DFT results

β-dichromium nitride (P3̄1m) by GGA-PBEsol → K_0 316 GPa [experimental value: bulk modulus 275 GPa (powder, synchrotron X-ray diffraction in a diamond anvil cell)]
CH₃N₃O₂Se (P1̄) by DFT-LDA (remark: doubtful) → CBM effective mass 3.81 m₀